DFT results

formula & space group & method & result & experiment \\
\hline
Na2MgSc2Te5(11-20) surface & P3m1, #156 & r2SCAN+rVV10 & surface energy 0.6 J/m² & - \\
CoP & Pnma, #62 & DFT (r2SCAN) & largest atomic moment 0.31 μB; magnetisation 0.15 T; size of the spin polarisation at Fermi level 53 %; lead of parallel spins over the best other order 7 meV per magnetic atom & - \\
Ba2MgTe3 & Pnma, #62 & DFT (r2SCAN) & formation energy -1.8 eV per atom & - \\
Mg6As & Pmmn, #59 & DFT (r2SCAN) & formation energy -0.2 eV per atom & - \\
L21 ScPd2Ga(111) surface & - & DFT (r2SCAN) & surface energy 1.5 J/m² & - \\
La2AuGe2 & I41/amd, #141 & DFT (r2SCAN) & density 8.06 g/cm³; cohesive energy 4.71 eV/atom; states at Fermi level 0.491 per eV per atom & - \\
CrTaO4 & Pmmm & DFT (r2SCAN) & density 7.55 g/cm³; energy above competing phases 175 meV/atom; cohesive energy 6.46 eV/atom; states at Fermi level 0.22 per eV per atom & - \\
MnPd8 & C2/m, #12 & DFT (r2SCAN) & volume 15 Å³ per atom & - \\
Pb2S & P4/nmm, #129 & r2SCAN+rVV10 & formation energy -0.4 eV per atom & - \\
MoSi2 & Fddd, #70 & DFT (r2SCAN) & formation energy -0.4 eV per atom & MoSi2 (I4/mmm): formation enthalpy = -131 kJ/mol (298 K, thermochemical tables) \\
RbAgFeF6 & Imm2, #44 & r2SCAN+U & largest atomic moment 4.01 μB; magnetisation 0.00 T; lead of parallel spins over the best other order -102 meV per magnetic atom & - \\
Cu2CoSe3 & C2/m, #12 & r2SCAN+rVV10 & volume 18 Å³ per atom & - \\
CsFeSe2 & C2/c & r2SCAN+rVV10 & largest atomic moment 3.36 μB; magnetisation 0.00 T; lead of parallel spins over the best other order -562 meV per magnetic atom & - \\
In2NbO3 & P-1, #2 & DFT (r2SCAN) & formation energy -1.9 eV per atom & - \\
CsRaLaMoO6 & F-43m, #216 & hybrid DFT (HSE06) & Young's modulus in HSE06 77 GPa; shear modulus in HSE06 28 GPa; bulk modulus 105 GPa & - \\
BeSi(AsO4)2 & P-4 & DFT (r2SCAN) & bulk modulus 31 GPa & - \\